Computed values

When Sb2Se3 (Pnma) is measured, the highest zone-centre phonon is 213 cm⁻¹ (at 300 K, by Raman spectroscopy, on a single crystal). Within OFR2, orthorhombic Sb2Se3 in Pnma (remark: without LO-TO splitting) is found to have a maximum zone-center phonon frequency (no LO-TO splitting) of 225 cm⁻¹.

Experimentally, Mn3B4 (Immm) has a formation enthalpy of -236.4 kJ/mol (orthorhombic, 298 K). Mn3B4 in Immm was studied in vdW-DF3-opt2, where its E_f equals -0.42 eV per atom.

Within PBEsol, scheelite-type SrMoO4 in I41/a is found to have a highest zone-center phonon frequency with LO-TO splitting of 903 cm⁻¹.

Measurements on Ho (P63/mmc) find a C33 of 79.6 GPa (hexagonal, single crystal, 298 K) and a C44 of 25.9 GPa (single crystal). hcp Ho in P63/mmc was studied in LDA, where its elastic modulus C33 equals 97.9 GPa, its elastic modulus C44 equals 25.5 GPa and its elastic modulus C66 equals 29.3 GPa.

Mo₃Sb₇ in Im-3m was studied in LDA, where its μ_spin(Mo) equals 0.00 μ_B.

In the lab, PbCrO4 (P21/c) shows b = 7.41, c = 6.779 Å (monazite-type monoclinic, 300 K, P21/n setting, powder XRD, on the paper's own axes). monazite-type PbCrO₄ was studied in BLYP, where its lattice constant a equals 7.099 Å, its b lattice parameter equals 8.140 Å, its lattice constant c equals 8.810 Å and its lattice parameter β equals 127.11 °.

Experimentally, MgBr2 (P-3m1) has a band gap of 8.2 eV. MgBr2 in P-3m1 was studied in HSE06+D3, where its theoretical bandgap energy equals 5.63 eV.

As measured, ZnTe (F-43m) has a = 6.1 Å (bulk). zinc-blende ZnTe was studied in r²SCAN, where its lattice constant a equals 6.118 Å.

Measurements on Tb4GaSbS9 (Aea2) find a band gap of 2.44 eV (orthorhombic). Tb₄GaSbS₉ in Aea2 (geometry: r2SCAN) was studied in G0W0 from r2SCAN (remark: 4f levels left out), where its theoretical bandgap energy equals 3.51 eV.

CuSiO₃·H₂O dioptase was studied in rev-vdW-DF2, where its elastic modulus C33 equals 159 GPa, its elastic modulus C44 equals 38.8 GPa and its elastic modulus C66 equals 38.7 GPa.

In experiments on CoSb3 (Im-3), the formation enthalpy is -15 kcal/mol (298 K). Within RPBE, skutterudite CoSb₃ is found to have an E_f of -0.15 eV per atom.

Measurements on Bi2ZnB2O7 (Pba2) find a volume of 12.13 Å³/atom (293 K, diffraction). Within SCAN, Bi₂ZnB₂O₇ in Pba2 is found to have a volume per atom of 12.1 Å³ per atom.

Within vdW-DF-cx, La₂Hf₂O₇ pyrochlore is found to have a theoretical minimum vertical gap between the valence and conduction bands of 4.30 eV.

In experiments on SrTiO3 (Pm-3m), a = 3.905 Å (perovskite, 298 K, cubic or pseudocubic cell). Within BLYP, cubic SrTiO₃ in Pm-3m is found to have a lattice constant a of 3.972 Å.

Experiment gives LiGaSe2 (Pna21) a band gap of 3.65 eV (single crystal, 298 K). beta-NaFeO2-type LiGaSe₂ (geometry: r2SCAN) was studied in G0W0 from r2SCAN, plus r2SCAN's shift by spin-orbit coupling, where its theoretical bandgap energy equals 3.68 eV.

As measured, TiO2 (P42/mnm) has a formation enthalpy of -944 kJ/mol (rutile, 298 K). Within optB86b-vdW, rutile TiO₂ in P4₂/mnm is found to have an E_f of -3.23 eV per atom.

In experiments on GdAg2 (I4/mmm), the volume is 21.84 Å³/atom (diffraction). Within MACE-MPA-0 (a learned potential that was trained on PBE), at its own relaxed structure and not DFT's, GdAg2 in I4/mmm is found to have a volume per atom of 22.2 Å³ per atom.

Experiment gives TeO2 (P41212) a formation enthalpy of -77.3 kcal/mol (298 K). paratellurite (TeO₂) was studied in SCAN, where its E_f equals -1.09 eV per atom.

In experiments on V5Si3 (I4/mcm), a = 9.428, c = 4.756 Å (tetragonal, W5Si3 type, high-temperature phase). V5Si3 in I4/mcm was studied in PBEsol, where its lattice constant a equals 9.312 Å and its lattice constant c equals 4.679 Å.

Experimentally, Cr2O3 (R-3c) has a volume of 9.62 Å³/atom (diffraction). Within PBE, Cr2O3 in R-3c is found to have a volume per atom of 9.7 Å³ per atom.

Experimentally, FePt (L1_0, P4/mmm) has a Debye temperature of 340 K (correlated Debye model). L10 FePt in P4/mmm was studied in r2SCAN0, where its characteristic Debye temperature Θ equals 326 K.

In experiments on FeSb2S4 (Pnma), a = 11.385, b = 3.765, c = 14.147 Å (orthorhombic berthierite, Pnma setting, powder XRD, on the paper's own axes). berthierite (FeSb2S4) in Pnma was studied in rev-vdW-DF2, where its lattice constant a equals 11.199 Å, its b lattice parameter equals 3.630 Å and its lattice constant c equals 13.596 Å.

In experiments on SrBi2Nb2O9 (Cmc21), the volume is 13.53 Å³/atom (diffraction). SrBi2Nb2O9 in Cmc21 was studied in vdW-DF2, where its volume per atom equals 15.0 Å³ per atom.

monoclinic Li₂ZrO₃ in C2/c was studied in BLYP, where its volume per atom equals 10.8 Å³ per atom.